Calculated properties

Calculations on nickel thiophosphate (C2/m) (applied [010]–[001] shear of +1.8%) with optB88-vdW yield a net moment of 0.00 μB per atom. With DFT-PBE, we obtain for Fe2Pt2Co3 (I4/mmm) a net moment of 1.62 μB per atom. With DFT-PBE, we obtain for Fe3NiN (Pm-3m) a net moment of 1.54 μB per atom. When Fe3NiN (Pm-3m) is measured, the saturation moment per atom is 1.43 μB (powder). Calculations on MnFeCo3Ni3 (R-3m) (+1.6% (0001) biaxial strain, out-of-plane dimension fixed) with DFT-PBEsol yield a net moment of 1.47 μB per atom. Calculations on MnVO4 (Cmmm) with DFT-PBEsol yield a net moment of 0.49 μB per atom. Calculations on RuFe2Ni (P4/mmm) (+2% uniaxial strain along [001]) with DFT-PBEsol yield a net moment of 1.33 μB per atom. Calculations on Cu2ScAl3O8 (R-3m) with DFT-PBEsol yield a net moment of 0.14 μB per atom. Calculations on FeNiSSe (Pmm2) ((001) biaxial strain, ε = +1%) with rev-vdW-DF2 yield a net moment of 0.00 μB per atom. Calculations on Nd2MnO4 (Fmmm) (cell parameters taken from Nd2CoO4) with DFT-PBEsol yield a net moment of 0.00 μB per atom. Calculations on Sr2FeSn2O7 (P-421m) with DFT (r2SCAN) yield a net moment of 0.00 μB per atom. With DFT (r2SCAN), we obtain for NaMnNbO4 (P4322) a net moment of 0.00 μB per atom. Calculations on RbCoCrF6 (C2/m) with PBE+U yield a net moment of 0.33 μB per atom.